DFT results

PbHfO3 (Pm-3m), on the lattice of PbTiO3 | GGA-PBEsol | computed smallest direct gap 2.378 eV [experimental value: unstrained PbHfO3 (perovskite, Pbam): band gap 3.4 eV (optical measurement)]
monoclinic Al1 Ga1 O3 (Cm, #8) | DFT-LDA | computed smallest direct gap 3.208 eV [experimental value: Al1 Ga1 O3 (alloy, R-3c): band gap 6.45 eV (film, XPS energy-loss onset)]
trigonal Al1 B2 N2 P1 (P3m1, #156) | PBE0 | computed smallest direct gap 3.156 eV
HfCl4 (P2/c), +2.25% shear strain between [010] and [001] | PBE+D3(BJ) | computed smallest direct gap 3.897 eV
triclinic bismuth antimonate (P-1, #2), under 5 GPa | HSEsol | computed smallest direct gap 3.406 eV
In3GaSe4 (P3m1), -1% biaxial strain in the (11-20) plane | HSE06@PBE | computed smallest direct gap 0.937 eV
wurtzite aluminum arsenide, biaxial ε∥ = -3%, (0001) plane | PBE0@PBE | computed smallest direct gap 3.406 eV [experimental value: unstrained AlAs (zincblende, F-43m): smallest direct gap 3.02 eV (300 K)]
orthorhombic potassium niobate (Amm2, #38) | HSE06@PBE | computed smallest direct gap 4.633 eV
rhombohedral ordered GeSe0.5Te0.5 (R-3m, #166), under 1.5 GPa | B3LYP | computed smallest direct gap 1.033 eV
monoclinic Ag2 Bi1 O3 (Pc, #7), under +2.25% shear between [100] and [010] | GGA-PBEsol (remark: doubtful: it relaxed to a cell whose proportions differ from the given one's by over 8%) | computed smallest direct gap 0.568 eV [experimental value: unstrained Ag2 Bi1 O3 (orthorhombic Pnn2): band gap 1.25 eV (ceramic, spectroscopic ellipsometry)]
CaMgCl4 (P4/mmm) | DFT-LDA | computed smallest direct gap 3.061 eV
trigonal Al2 Ga1 Sb3 (P3m1, #156) | GGA-PBE | computed smallest direct gap 0.372 eV
orthorhombic H1 In1 O2 (Pmn2_1, #31) | LAK | computed smallest direct gap 2.824 eV [experimental value: optical gap 3.7 eV (at an unstated temperature, by diffuse reflectance, on a powder)]
ScAlN2 (P4/mmm) | GW (G0W0 from PBE) | computed smallest direct gap 1.895 eV
Cd6SSe5 (P3m1), +2.25% shear strain between [0001] and [11-20] | HSE06@PBE | computed smallest direct gap 1.319 eV
NaCl-type sodium iodide, ε_[111] = -3%, uniaxial | GGA-PBE | computed smallest direct gap 3.639 eV [experimental value: unstrained NaI (Fm-3m): band gap 5.9 eV]
hexagonal gallium nitride, under +1.8% shear between [0001] and [11-20] | MS2 | computed smallest direct gap 1.777 eV [experimental value: unstrained GaN (2H, P63mc): band gap 3.4 eV]
rhombohedral ordered Bi2S1.5Te1.5 (R3m, #160) | HSE | computed smallest direct gap 0.544 eV [experimental value: Bi2S1.5Te1.5 (alloy, R-3m): band gap 0.2 eV (ARPES at 10-80 K)]
orthorhombic aluminum tantalate (Cmc2_1, #36), ε_[001] = +3%, uniaxial | DFT-LDA | computed smallest direct gap 3.508 eV
monoclinic ordered CuIn0.5Al0.5O2 (P2/m, #10), biaxial ε∥ = -2.4%, (001) plane | HSE | computed smallest direct gap 2.543 eV
rhombohedral ordered Mg0.5Cd0.25Zn0.25Se (R-3m, #166) | r²SCAN0 | computed smallest direct gap 2.654 eV
tetragonal Cu2 Ge1 Pb1 S4 (I-4, #82), +2.4% biaxial strain in (001), no Poisson relaxation | HSE | computed smallest direct gap 2.021 eV [experimental value: unstrained Cu2 Ge1 Pb1 S4 (P31): smallest direct gap 1.78 eV (powder, diffuse reflectance)]
monoclinic ordered GeS0.5Te0.5 (Cm, #8), ε_[010] = -3%, uniaxial | GW (G0W0 from PBEsol) | computed smallest direct gap 0.505 eV
tetragonal PTO (P4mm, #99) | r²SCAN0 | computed smallest direct gap 4.915 eV